DFT results

Task: estimate the PBEsol result for CdHgS2 (space group P3m1) (3 + 3 superlattice) (remark: doubtful).
Answer: c-axis κ_lat at 300 K 1.407 W/m·K

Task: estimate the r2SCAN+D3(BJ) result for rhombohedral tungsten disulfide (+1% uniaxial strain along [11-20]) (remark: doubtful: two programs disagree under rev-vdW-DF2).
Answer: c-axis κ_lat at 300 K 3.501 W/m·K
In the lab, unstrained WS2 (P63/mmc) shows a thermal conductivity of 1.7 W/(m K) (along c, 295 K).

Q: What does r²SCAN give for B4P2AsSb (space group R3m) (remark: doubtful)?
A: The c-axis κ_lat at 300 K is 70.61 W/m·K.

Q: What does r²SCAN give for Zr3N4 (space group R-3m) (remark: doubtful)?
A: The c-axis κ_lat at 300 K is 5.670 W/m·K.

Task: estimate the r²SCAN result for ordered Ga₀.₄Al₀.₆N (space group No. 160) (remark: doubtful).
Answer: c-axis κ_lat at 300 K 58.45 W/m·K

Q: What does r²SCAN give for InCdPSe (space group No. 160) (remark: doubtful: two programs disagree under PBEsol)?
A: The c-axis κ_lat at 300 K is 10.63 W/m·K.

Q: What does r²SCAN give for In6PAs3Sb2 (space group P3m1) (remark: doubtful; metallic, and in good metals electrons carry most of the heat; the lattice part leaves out scattering by electrons, so may be too high)?
A: The c-axis κ_lat at 300 K is 8.843 W/m·K.

Task: estimate the r²SCAN result for Ga2Al3As4P (space group R3m) (remark: doubtful).
Answer: c-axis κ_lat at 300 K 19.47 W/m·K